DFT results

[LDA] antifluorite sodium oxide: volume = 13.2 A^3/atom [expt.: volume = 14.25 Å³/atom (diffraction)]
[PBE+D3] LaB6 (lanthanum hexaboride) (space group Pm-3m, #221): a-axis length = 4.123 angstrom [expt.: a = 4.156 Å (cubic hexaboride, 300 K, neutron powder diffraction)]
[BEEF-vdW] Li2ZrF6 (space group P-31m): a-axis length = 5.092 angstrom, lattice parameter c = 4.737 angstrom [expt.: a = 4.97, c = 4.66 Å]
[revPBE] CoP3 (space group Im-3): bulk modulus = 143 GPa [expt.: bulk modulus = 152 GPa (skutterudite)]
[vdW-DF2] ZnNa2Ge2S6 (space group Cc, #9): heat of formation = -0.79 eV atom⁻¹
[HSEsol] CdI2-type titanium dichloride: volume = 23.8 A^3/atom
[BEEF-vdW] CrB (space group Cmcm): a-axis length = 2.928 angstrom, lattice parameter b = 7.849 angstrom, lattice parameter c = 2.916 angstrom [expt.: a = 2.96, b = 7.81, c = 2.94 Å (diffraction, on the paper's own axes)]
[optB88-vdW] spinel FeCr2S4 (space group Fd-3m): total magnetic moment per atom = 0.29 μ_B/atom [expt.: saturation moment per atom = 0.227 μB (spinel)]
[LDA] TiMn2 (space group P63/mmc): a-axis length = 4.625 angstrom, lattice parameter c = 7.663 angstrom [expt.: a = 4.831, c = 7.939 Å (MgZn2 type, X-ray diffraction)]
[vdW-DF-cx] C15 V2Zr: V spin moment = 0.00 Bohr magnetons
[HSE06] xenotime yttrium phosphate: a-axis length = 6.913 angstrom, lattice parameter c = 6.007 angstrom [expt.: a = 6.885, c = 5.982 Å]
[PBE+D3] Ce3Ga3Ge2O10S3 (space group P-62c): heat of formation = -2.12 eV atom⁻¹
[revPBE] alpha-Cs3Sb2Cl9 (space group P321): volume = 40.6 A^3/atom [expt.: volume = 33.68 Å³/atom (diffraction)]
[vdW-DF-cx] W10O29 (space group P2/m, #10): total magnetic moment per atom = 0.00 μ_B/atom
[vdW-DF3-opt2] Au (gold): volume = 17.5 A^3/atom [expt.: volume = 16.96 Å³/atom (diffraction)]
[MS2] cubic thallium cadmium sulfate: heat of formation = -1.33 eV atom⁻¹
[PBE0] marcasite-type osmium diphosphide, single point on the r2SCAN geometry: calculated minimum direct band gap = 2.48 eV
[r²SCAN+rVV10] Na2Zn3Se4O12 (space group C2/c, #15): heat of formation = -1.34 eV atom⁻¹
[rVV10] antifluorite beryllium carbide: elastic constant C33 = 566 GPa, elastic constant C44 = 198 GPa, elastic constant C66 = 198 GPa
[optB86b-vdW] rock-salt manganese(II) oxide (space group Fm-3m, #225) (remark: without LO-TO splitting): highest optical phonon frequency at Γ = 278 cm-1 [expt.: highest zone-centre phonon = 292 cm⁻¹ (antiferromagnetic, rhombohedrally distorted rocksalt, single crystal, 5 K, far-infrared reflectivity)]
[r²SCAN] FeTi (space group Pm-3m, #221): volume = 12.7 A^3/atom [expt.: volume = 13.18 Å³/atom (diffraction)]
[r²SCAN] Cr2Sr3O8 (space group R-3m, #166): volume = 13.8 A^3/atom [expt.: volume = 13.89 Å³/atom (diffraction)]
[revTPSS] 413 MAX phase Ti4AlN3 (remark: the same as without the splitting, since it is a metal in revTPSS): highest zone-centre mode frequency (LO/TO splitting included) = 614 cm-1
[PBEsol] alpha-bismuth selenide: volume = 28.3 A^3/atom [expt.: volume = 28.38 Å³/atom (diffraction)]